DFT results

* orthorhombic CsYHgSe$_3$ (cesium yttrium mercury selenide) (Cmcm), +1% biaxial strain in the (001) plane: PBEsol calculated band gap 1.4 eV [experiment: unstrained CsYHgSe3 (orthorhombic, Cmcm): band gap = 2.54 eV (single crystal, (001) face, measured on (001) crystal face)]
* hexagonal Ti (P6/mmm): PBE average volume per atom 17 Å^3/atom [experiment: Ti (P63/mmc): volume = 17.64 Å³/atom (diffraction)]
* hexagonal CoNbSe$_4$ (cobalt niobium selenide) (P$\bar{6}$m2), -1.5% biaxial strain in the (0001) plane: rev-vdW-DF2 cell parameter a 3.381 Å, cell length c 11.67 Å, density 6.725 g/cm3, ⟨d$_{NN}$⟩ 2.485 Å, shortest Co nearest-neighbour distance 2.379 Å, maximum first-shell Co–neighbour separation r$_{max}$ 2.379 Å
* tetragonal Na$_2$Ti$_2$Sb$_2$O (I4/mmm), +2.4% biaxial strain in the (001) plane, other dimensions held: PBEsol DOS near E$_F$ (about ±0.2 eV) 0.580 states/eV per atom, spin polarization near E$_F$ -10.69 %, largest atomic spin magnetic moment 0.202 Bohr magnetons
* rhombohedral ZrTaSiN (R3m): LDA ΔH$_f$ -1.0 eV per atom
* InTe (P63/mmc), -0.8% uniaxial strain along [11-20]: CHGNet 0.3.0+D3(BJ) (machine-learned potential) strain energy 0.018 meV/atom, uniaxial normal stress (compression negative) -0.017 GPa
* hexagonal SiO$_2$ (P6$_2$22): SCAN calculated minimum direct band gap 6.313 eV [experiment: SiO2 (P42/mnm): optical gap = 8.75 eV (single crystal, 290 K, optical absorption threshold)]
* orthorhombic Ag$_3$Ni$_3$In$_2$Sb$_2$ (silver nickel indium antimonide) (Pmm2): LAK (remark: doubtful: it includes the strain energy of another functional's geometry) ΔH$_f$ 0.2 eV per atom
* monoclinic ordered Zr$_{0.5}$Ti$_{0.5}$O$_2$ (P2/c): PBE calculated band gap 2.8 eV [experiment: Zr0.5Ti0.5O2 (alloy, Pbcn): band gap = 3.65 eV (diffuse reflectance at room temperature)]
* antiperovskite Na$_3$OCl, +2% biaxial strain in the (111) plane: PBEsol+D3(BJ) average volume per atom 18 Å^3/atom [experiment: unstrained Na3OCl (Pm-3m): volume = 18.18 Å³/atom (diffraction)]
* SiSn (Pmma), -3.6% biaxial strain in the (100) plane: vdW-DF-C09 frequency of the lowest Γ-point optical mode (negative values denote imaginary frequencies) 36.08 cm⁻¹
* monoclinic WTi$_2$VO$_8$ (tungsten titanium vanadium oxide) (C2/m), +0.5% biaxial strain in the (010) plane: PW91 magnetization M 0.2 μB/atom
* orthorhombic BaPbO$_3$ (barium lead oxide) (Imma), -1.5% uniaxial strain along [100]: r²SCAN (remark: doubtful: the gap is so narrow that the bands may be inverted) electron effective mass 0.52 m_0
* trigonal Cd$_4$Hg$_2$SSe$_5$ (P3m1), -0.8% biaxial strain in the (11-20) plane: HSE06+D3(BJ) calculated minimum direct band gap 0.715 eV
* tetragonal intermetallic RuCu (P4/mmm): r²SCAN (remark: without LO-TO splitting) top zone-centre optical mode 254 cm⁻¹
* hexagonal ordered In$_{0.5}$Ga$_{0.5}$S (P$\bar{6}$m2): PBE+D3(BJ) bulk modulus B 32 GPa
* SiC (P3m1): PBE electron effective mass 0.35 m_0 [experiment: SiC (α, wurtzite, P63mc): electron mass = 0.6 m_e]
* Cu3Au-type La$_3$In: PBE+D3(BJ) average volume per atom 31 Å^3/atom [experiment: volume = 32.88 Å³/atom (diffraction)]
* monoclinic Mo$_3$CrN$_4$ (molybdenum chromium nitride) (C2/m), at 15 GPa: HSEsol magnetization M 0.0 μB/atom
* trigonal GaTaCGe (P3m1): MACE-MPA-0 (machine-learned potential) Hill shear modulus 21.13 GPa, Hill-averaged Young's modulus 58.57 GPa, C11 116.2 GPa, C12 83.54 GPa, C13 61.37 GPa, C33 126.4 GPa
* Tl2FeGaF7 (Imma, orthorhombic): PBE+U magnetization M 0.4 μB/atom
* cubic Ga$_3$O$_4$ (gallium oxide) (Fd$\bar{3}$m), +0.8% uniaxial strain along [001]: PBE average volume per atom 11 Å^3/atom
* monoclinic CoAgTe$_4$ (cobalt silver telluride) (P2/m), +0.75% biaxial strain in the (001) plane: LDA DOS near E$_F$ (about ±0.2 eV) 0.571 states/eV per atom
* tetragonal BaPbTi$_2$O$_6$ (barium lead titanium oxide) (P4/mmm), +2% biaxial strain in the (110) plane: MACE-MPA-0+D3(BJ) (machine-learned potential) strain energy 10.70 meV/atom, average in-plane stress (tensile positive) 6.591 GPa